Computed values

According to AM05, ordered AlP<sub>0.875</sub>As<sub>0.125</sub> [#216] has a calculated smallest direct gap of 1.356 eV. At the r2SCAN level, LaScInN<sub>3</sub> [#44] shows a calculated smallest direct gap of 0.813 eV. According to HISS, CsRb2NbSe3Te [Cm] (+3% uniaxial strain along [010], other dimensions held) has a calculated smallest direct gap of 2.924 eV, an energy relative to the unstrained cell of 2.152 meV/atom and a uniaxial stress, positive in tension of 0.549 GPa. At the MS2 level, MgCdZnS3 [P3m1] (-3.6% biaxial strain in the (0001) plane, other dimensions held) shows a calculated smallest direct gap of 2.227 eV. According to HSE06, Fr<sub>2</sub>CsH<sub>3</sub> [#139] has a calculated smallest direct gap of 2.935 eV. According to r2SCAN, Li<sub>2</sub>YO<sub>6</sub>I [#148] (pressure: 4 GPa) has a calculated smallest direct gap of 4.058 eV. As measured, unstrained InS (Pnnm) has a smallest direct gap of 2.45 eV (single crystal, 290 K, electroreflectance). According to r2SCANh, indium monosulfide [#166] (strained +3% in shear between [11-20] and [0001]) has a calculated smallest direct gap of 1.802 eV. In the lab, unstrained LuPO4 (I41/amd) shows an optical gap of 8.6 eV (host exciton creation energy). According to optB88-vdW, zircon-type lutetium phosphate [#141] (+3% strain along the [001] axis, no transverse cell relaxation) has a calculated smallest direct gap of 5.801 eV.